First-principles data

| compound | space group | system | method | remark | result | measured |
|---|---|---|---|---|---|---|
| Mg3Nd | Fm-3m | - | PBEsol+U | - | V/N 27 Å³ per atom | volume 25.23 Å³/atom (diffraction) |
| VGeO₄ | I4̄, no. 82 | under uniaxial strain of -3% in the [001] direction | HISS | - | highest spin moment of any atom 0.799 μB; elastic strain energy 2.574 meV/atom; uniaxial stress σ (positive in tension) -1.408 GPa | - |
| Sb2Se3 | P21/m | - | LDA | doubtful: it relaxed to a cell whose proportions differ from the given one's by over 8% | V/N 27 Å³ per atom | Sb2Se3 (Pnma): volume 27.09 Å³/atom (diffraction) |
| Cs₄AuLiAs₂ | C2/m, no. 12 | - | PBEsol | without LO-TO splitting | highest Γ-point phonon frequency 444 cm^-1 | - |